Calculated properties

1. Sb2BiClI2 [Pmc21]: PBE+D3(BJ) DOS near EF (about ±0.4 eV) 0.207 states/eV per atom
2. rhombohedral Cd5S4Se [R3m]: DFT (PBEsol) D_calc 5.016 g/cm3, mean nearest-neighbor separation 2.536 Å, lattice parameter along the a axis 4.161 Å, lattice parameter c 50.95 Å, average Cd-site bond length (4 nearest neighbors) 2.549 Å
3. CuP2 [P21/c]: HSE06 hybrid DFT calculated Eg (direct) 1.571 eV
4. calcite calcium carbonate, pressure: 2 GPa: PW91 calculated band-gap energy 5.1 eV
5. rhombohedral SnGeSe2 [R-3m], -0.75% axial strain in the [1-100] direction: PET-OMAD-S (machine-learned potential) strain energy per atom 0.243 meV atom⁻¹, stress along the uniaxial loading direction (positive for tension) -0.438 GPa
6. hexagonal AgInPb2 [P-6m2]: DFT-LDA volume per atom 26 Å3/atom
7. platinum(IV) selenide, free-standing 2D crystal: DFT (PBE) mean nearest-neighbor separation 2.529 Å, thickness between the outermost atoms 2.620 Å, lattice parameter along the a axis 3.747 Å, average Pt-site bond length (6 nearest neighbors) 2.529 Å
8. tetragonal RhPtGa2 [P4/mmm]: DFT (PBEsol) formation enthalpy -0.6 eV atom⁻¹
9. half-Heusler NiZnSb: DFT (PBEsol) DOS near EF (about ±0.2 eV) 0.370 states/eV per atom, mean magnitude of the group velocity on the Fermi surface 8.601 10⁵ m/s, intraband plasma frequency ωp (isotropic average) 6.723 eV, ρ × λ (directional average) 9.792 10⁻¹⁶ Ω m²
10. tetragonal MgHgS2 [P-4m2], -2.4% isotropic strain within the (001) plane: GW (G₀W₀@PBE) calculated Eg (direct) 1.972 eV
11. fluorite CdF2 [Fm-3m], +2% biaxial strain in the (111) plane: PET-OMat-S (machine-learned potential) strain energy per atom 2.563 meV atom⁻¹, mean in-plane stress (negative in compression) 1.556 GPa
12. trigonal CdZnO2 [P3m1], -1% axial strain in the [0001] direction: SevenNet-l3i5 (machine-learned potential) (remark: without LO-TO splitting) maximum zone-center phonon frequency (no LO-TO splitting) 525 cm⁻¹
13. rhombohedral Ag3Cu3Al2 [R-3m]: PET-OMat-S (machine-learned potential) incompressibility 110 GPa
14. trigonal Ga4Se3S [P3m1], [11-20], [0001] shear strain component = +1.2%: r²SCAN+D3(BJ) mean nearest-neighbor separation 2.419 Å, minimum first-shell coordination distance d_min of S 2.366 Å, maximum distance from S to its first-shell neighbors 2.368 Å
15. tetragonal iridium(IV) oxide [P42/mnm], +2% (110) biaxial strain, out-of-plane dimension fixed: r2SCAN meta-GGA DOS near EF (about ±0.2 eV) 0.522 states/eV per atom, strain energy per atom 19.95 meV atom⁻¹, mean in-plane stress (negative in compression) 14.45 GPa
16. tetragonal Ba2HfO4 [I4/mmm], pressure: 8 GPa: DFT (PBE) (remark: without LO-TO splitting) maximum zone-center phonon frequency (no LO-TO splitting) 578 cm⁻¹
17. rhombohedral MgZn3O4 [R3m], -1.5% isotropic strain within the (10-10) plane: DFT (PBE) volume per atom 12 Å3/atom
18. tetragonal PbAl2ZrO6 [I-42m], pressure: 10 GPa: PET-OMat-S (machine-learned potential) volume per atom 10 Å3/atom
19. monoclinic TlPbCr2F9 [C2/c]: r2SCAN meta-GGA magnetic moment 0.0 μ_B/atom
20. rh-indium sesquioxide: PET-OMat-S (machine-learned potential) volume per atom 13 Å3/atom [expt.: volume = 12.61 Å³/atom (diffraction)]
21. orthorhombic niobia [Pmmn], -1% axial strain in the [001] direction: DFT (PBEsol) maximum distance from Nb to its first-shell neighbors 2.196 Å, mean transverse normal strain 0.161 %
22. Ga2SeS, free-standing 2D crystal, in-plane strain: -2%, biaxial: DFT (PBEsol) strain energy per atom 8.361 meV atom⁻¹, average in-plane stress (tensile positive) -2.223 N/m
23. MnFeCo6 [P4/mmm]: DFT (PBE) volume per atom 11 Å3/atom
24. tetragonal CaCoNiAs2 [I-4m2], -1% isotropic strain within the (110) plane: DFT (PBEsol) volume per atom 16 Å3/atom